Simulation summary

Formula; Symmetry; Case; Functional; Mean atomic volume [A^3/atom]; experiment
AgCuS; Cmcm, no. 63; biaxial ε_∥ = +2.25%, (100) plane; PET-MAD-S 1.6 (machine-learned potential); 18.4; unstrained AgCuS (Cmcm): volume 18.00 Å³/atom (diffraction)
LaHgGa; P-6m2, no. 187; -; SevenNet-0 (machine-learned potential); 25.6; -
MgGeN2; R3m; -; DFT (LDA); 11.7; -
AgAlO₂; P6₃/mmc, no. 194; biaxial ε_∥ = +3%, (0001) plane; SevenNet-l3i5+D3(BJ) (machine-learned potential); 11.7; unstrained AgAlO2 (P63/mmc): volume 11.09 Å³/atom (diffraction)